Calculated properties

formula  space group  system  method  volume [Å3/atom]  measured
BeTe  P42/mnm  +2% uniaxial strain along [110]  r²SCAN+D4  24  -
Hf4ZrS9Te  P3m1  -  HSE06+D3(BJ)  22  -
Ca4Cu4SbAs3  I4mm  at 10 GPa  r²SCAN+D4  18  -
Ti2TaW3  Cmmm  -  AM05  16  -
O1-NiO2  -  -  HSE06+D3  10  -
Sc2NiP  Amm2  -  r²SCAN+rVV10  17  -
SnGe3  R-3m  -  HSE06  26  -
Ge4Sn3C  Pm  -  r2SCAN  24  -
SrCd2F6  P-31m  -  r2SCAN  17  -
SrCa2AgN  P4/mmm  -  PET-OMAD-S (machine-learned potential)  24  -
GaTeCl  P21/m  -  optPBE-vdW  32  GaTeCl (Pnnm): volume = 28.80 Å³/atom (diffraction)
alpha-quartz GeO2  -  -0.8% [1-100] uniaxial strain  r2SCAN  14  unstrained GeO2 (P3221): volume = 13.53 Å³/atom (diffraction)
GaAl2BN4  I-4  at 6 GPa  TM  9  -
ZnAu2Al  P4/mmm  -  r2SCAN  16  -
Rb2LiZrOF5  I4mm  -  AM05  16  -
B3PAsSb  P3m1  -1.5% isotropic strain within the (0001) plane  MS-B86bl  14  -